DFT results

compound; symmetry; system; measured; theory; remark; result
MgSiO3; Ibam; -; -; DFT (PBEsol); -; hole mass (harmonic mean over directions) 2.136 m_e
NbVMo2; P4/mmm; -; -; MACE-MPA-0 (machine-learned potential); -; "elastic constant C44 33.02 GPa; Poisson's ratio (Hill average) 0.379; longitudinal speed of sound in a polycrystal 6.091 km/s; transverse speed of sound in a polycrystal 2.686 km/s; elastic Debye temperature 359.4 K"
CuF6Pt; R-3; uniaxially strained by +2% along [0001]; -; DFT (r2SCAN); -; mean transverse strain -0.992 %
Cu3In; Pm-3m; -; -; DFT (PBEsol); -; phonon-limited resistivity at 300 K 5.0 μΩ cm
As2O8Zn3; P-1; -; -; DFT (PBEsol); -; mean electron mass 0.32 m_e
GdLaO2; C2/m; -; -; WC; -; "density of states within about 0.4 eV of the Fermi level 0.511 states/eV per atom; spin polarisation near the Fermi level -27.94 %; largest spin moment on one atom 6.821 μB"
GaAl2N3; Imm2; +1.5% uniaxial strain along [001], other dimensions held; GaAl2N3 (alloy, P63mc): band gap 4.87 eV (film, optical transmittance and reflectance); GLLB-SC; -; calculated band gap 4.97 eV
ordered Hf0.5Ti1.5P; I4mm; -; -; DFT (PBEsol); -; "elastic constant C33 337.6 GPa; elastic constant C44 90.11 GPa; Poisson's ratio (Hill average) 0.270; longitudinal speed of sound in a polycrystal 6.366 km/s; transverse speed of sound in a polycrystal 3.573 km/s; elastic Debye temperature 479.9 K"
face-centered tetragonal indium; -; uniaxially strained by -2% along [001]; unstrained In (I4/mmm): volume 25.49 Å³/atom (diffraction); PBEsol+D3(BJ); -; volume 24.2 Å³/atom
CuMnZn6; P4/mmm; biaxial ε∥ = -1%, (001) plane; -; r2SCAN+rVV10; -; volume 13.3 Å³/atom
Rb2Na2MgZn3As4; Fmm2; -; -; DFT (r2SCAN); -; calculated smallest direct gap 0.727 eV
Al5PAsSb3; Imm2; -; -; DFT (PBEsol); doubtful; static permittivity 12.8